Computed values

Experimentally, KBiS2 (alloy, Fm-3m) has a band gap of 1.23 eV (diffuse reflectance). LDA predicts that KBiS2 (R-3m) has a calculated minimum vertical band gap of 1.652 eV.
Experiment gives unstrained PbS (NaCl type, Fm-3m) a band gap of 0.42 eV. r2SCAN predicts that galena (PbS) (+3% biaxial strain in the (001) plane, other dimensions held) has a calculated E$_{gap}$ of 0.9 eV.
PET-OMAD-S (machine-learned potential) predicts that rock-salt ScBi (Fm-3m) has an aggregate compressional wave velocity V$_P$ of 3.617 km s⁻¹, a speed of sound (shear waves, polycrystal) of 2.085 km s⁻¹ and a Debye temperature (elastic) of 232.2 K.
PBEsol gives CuRu$_2$Ti (P4/mmm) a Debye temperature (elastic) of 409.7 K.
Experimentally, In2Pt (Fm-3m) has a density of 10.94 g/cm³ (damiaoite, given as specific gravity) and a = 6.35 Å (C1 (fluorite or antifluorite type)). PBEsol gives In$_2$Pt (Fm$\bar{3}$m) a ρ$_{calc}$ of 10.90 g/cm3, an average distance from each atom to its closest neighbor of 2.759 angstrom, a lattice parameter a of 6.372 angstrom and an In-site bond length averaged over the 4 nearest neighbours of 2.759 angstrom.
PBEsol predicts that Al$_2$CuTi (P$\bar{6}$m2) has an electronic density of states near the Fermi level (within about 0.2 eV) of 0.449 states/eV per atom, an average Fermi velocity of 3.971 10⁵ m/s, a Hill-averaged shear modulus G$_H$ of 73.78 GPa, an E$_{Hill}$ of 183.2 GPa, an elastic stiffness constant C$_{11}$ of 187.2 GPa and an elastic stiffness constant C$_{12}$ of 71.09 GPa.
SCAN gives HgInO2 (P63/mmc) an electronic density of states near the Fermi level (within about 0.2 eV) of 0.360 states/eV per atom.
r²SCAN+SOC gives HfTi$_2$CN$_2$ (I4mm) a c-axis resistivity scaling figure of merit (ρ$_{0λ}$) of 18.66 10⁻¹⁶ Ω m².
HSE06@PBE gives CdCN2 (R-3m) (at 20 GPa) a calculated minimum vertical band gap of 4.121 eV.
PET-OMAD-S (machine-learned potential) gives PbBaF$_4$ (P4/mmm) a Hill-averaged shear modulus G$_H$ of 18.20 GPa, an E$_{Hill}$ of 49.82 GPa, a highest Gamma-point phonon wavenumber of the calculated cell of 315.4 cm^-1, a mixing energy relative to PbF$_2$ and BaF$_2$ in the Fm$\bar{3}$m structure of 3.265 meV per atom, a VRH Poisson's ratio of 0.368 and an aggregate compressional wave velocity V$_P$ of 3.698 km s⁻¹.
PBEsol gives Ga$_2$S$_3$ (R$\bar{3}$c) (on the lattice of In2S3) an average distance from each atom to its closest neighbor of 2.607 angstrom and a Ga-site bond length averaged over the 6 nearest neighbours of 2.613 angstrom.
Experimentally, unstrained BP (F-43m) has a volume of 11.77 Å³/atom (diffraction). WC predicts that wurtzite BP (P6$_3$mc) (-1.2% biaxial strain in the (11-20) plane) has an average volume per atom of 11 Å^3/atom.